Computed values

AlSb (F-43m) by r2SCAN (remark: without LO-TO splitting) => highest zone-center phonon 315 cm⁻¹; vs observed: highest zone-centre phonon 319 cm⁻¹ (infrared reststrahlen reflectivity)
dolomite-type SrSn(BO3)2 (R-3) by r2SCANh (remark: without LO-TO splitting) => highest zone-center phonon 1258 cm⁻¹
Hf3GeO8 (I-42m, tetragonal) by HSE06 (remark: without LO-TO splitting) => highest zone-center phonon 781 cm⁻¹
stannite-type Cu2ZnSiS4 by r2SCAN (remark: without LO-TO splitting) => highest zone-center phonon 504 cm⁻¹
Sr4V4O11 (Pm, monoclinic) by r2SCAN+U (remark: without LO-TO splitting) => highest zone-center phonon 760 cm⁻¹
Ba2ZnO3 (C2/c, monoclinic) by r2SCAN0 (remark: without LO-TO splitting) => highest zone-center phonon 638 cm⁻¹
Gd2Mo4O15 (P-1, triclinic) by r2SCAN+U (remark: without LO-TO splitting) => highest zone-center phonon 1024 cm⁻¹
Cd5OS4 (I-4m2) by r2SCAN+rVV10 (remark: without LO-TO splitting) => highest zone-center phonon 385 cm⁻¹